Calculated properties

DFT (PBE) gives LaYF6 (P2/m) (remark: doubtful) a V/N of 16.5 Å³ per atom.
DFT (PBEsol) gives PbCdTe2 (Cm) an a-axis length of 22.80 Å, a b lattice parameter of 4.407 Å, a c-axis lattice parameter of 7.603 Å, a volumetric mass density of 7.946 g cm⁻³, an average nearest-neighbor distance ⟨dNN⟩ of 3.061 Å and an angle between the a and c axes of the conventional cell of 109.4 degrees.
CHGNet 0.3.0 (machine-learned potential) gives copper a V/N of 11.8 Å³ per atom. In experiments on it, the volume is 11.60 Å³/atom (diffraction).
PET-OMat-S (machine-learned potential) predicts that Ni3Ga2Sb2 (C2/m) (-1.5% uniaxial strain along [100]) has a V/N of 16.9 Å³ per atom.